First-principles data

When CdSnS2 (cadmium tin sulfide) (#160) is calculated with PET-OMAD-S+D3(BJ) (machine-learned potential), the volume is 24.8 Å³/atom.
We ran EAM (force field) on Zr2Ag intermetallic (#139) (remark: doubtful: it relaxed to a cell whose proportions differ from the given one's by over 8%) and found that its volume is 21.4 Å³/atom. Measurements on it find a volume of 21.08 Å³/atom (diffraction).
When K2HfCl6 (Fm-3m) is calculated with r²SCAN, the volume is 27.6 Å³/atom.
We ran r2SCAN+rVV10 on KMnBi intermetallic (#129) and found that its volume is 30.6 Å³/atom.
We ran MACE-MPA-0 (machine-learned potential) on NaAuCl2 (sodium gold chloride) (#156) and found that its volume is 28.8 Å³/atom.
We ran MACE-MPA-0 (machine-learned potential) on AlInPSb (#156) and found that its volume is 27.5 Å³/atom.
We ran PBE+D3 on selenium (Se) (#12) and found that its volume is 22.6 Å³/atom. In the lab, Se (P21/c) shows a volume of 28.47 Å³/atom (173 K, diffraction).
When CuAu-ordered Ga0.5Al0.5N is calculated with revTPSS, the volume is 11.0 Å³/atom.
We ran GGA-PBE on MgHgS2 (R3m) and found that its volume is 25.0 Å³/atom.
We ran r²SCAN on B2 rhodium aluminide (#221) and found that its volume is 13.2 Å³/atom.
When ordered Ge0.375Si0.625 (#8) (+3% uniaxial strain along [100]) is calculated with GGA-PBEsol, the volume is 21.3 Å³/atom.
We ran LDA on In2GaSb3 (indium gallium antimonide) (#119) and found that its volume is 31.7 Å³/atom.
We ran GGA-PBE on CoPdGe2 (cobalt palladium germanide) (#4) and found that its volume is 14.9 Å³/atom.
When HfSi3C2Ge2 (#156) (at 3 GPa) is calculated with GGA-PBE, the volume is 15.0 Å³/atom.
We ran GGA-PBEsol on tungsten (W) (#229) and found that its volume is 15.7 Å³/atom. Measurements on W (Im-3m) find a volume of 15.85 Å³/atom (diffraction).
When magnesium metatitanate (MgTiO3) (#99) (at 15 GPa) is calculated with PBE+U, the volume is 11.1 Å³/atom. Experiment gives MgTiO3 (R-3) at ambient pressure a volume of 10.25 Å³/atom (diffraction).
When Sn2Ge3SiN8 (Pm) (+1% biaxial strain in the (001) plane) is calculated with GGA-PBE, the volume is 13.8 Å³/atom.
When GeGaSbSe4 (#119) is calculated with GGA-PBEsol, the volume is 23.8 Å³/atom.
We ran rev-vdW-DF2 on 2H-tungsten diselenide (#194) and found that its volume is 20.6 Å³/atom. Experiment gives WSe2 (P63/mmc) a volume of 20.26 Å³/atom (diffraction).
We ran r²SCAN on cubic ZrO2 (Fm-3m) (at 6 GPa) and found that its volume is 10.8 Å³/atom. When ZrO2 (Fm-3m) at ambient pressure is measured, the volume is 10.99 Å³/atom (diffraction).
We ran GGA-PBEsol on titanium orthosilicate (TiSiO4) (#5) and found that its volume is 20.6 Å³/atom.
We ran GGA-PBEsol on Fe2P-type Pd2Ge (+3% biaxial strain in the (10-10) plane) and found that its volume is 15.1 Å³/atom.
When CSi3 (#156) is calculated with LDA, the volume is 14.3 Å³/atom.
We ran GGA-PBE on MoMnO4 (molybdenum manganese oxide) (#65) (remark: doubtful) and found that its volume is 10.4 Å³/atom. In the lab, MoMnO4 (C2/m) shows a volume of 14.23 Å³/atom (diffraction).